First-principles data

K2PdH4 [I4/mmm] was studied in MACE-MPA-0 (machine-learned potential), where its cell volume per atom equals 17.9 Å3/atom.
As measured, BN (P63/mmc) has a volume of 9.04 Å³/atom (diffraction). Within r2SCAN+rVV10, h-BN [P63/mmc] is found to have a cell volume per atom of 8.9 Å3/atom.
In experiments on Ca2SiO4 (P21/c), the volume is 12.32 Å³/atom (diffraction). Within MACE-MPA-0 (machine-learned potential), C2S (Ca2SiO4) [P2_1/c, #14] is found to have a cell volume per atom of 14.0 Å3/atom.
In experiments on unstrained LiGaO2 (Pna21), the volume is 10.75 Å³/atom (diffraction). Within LAK, lithium gallium oxide (LiGaO2) [P4/mmm, #123] (under uniaxial strain of -1.6% in the [001] direction) is found to have a cell volume per atom of 8.4 Å3/atom.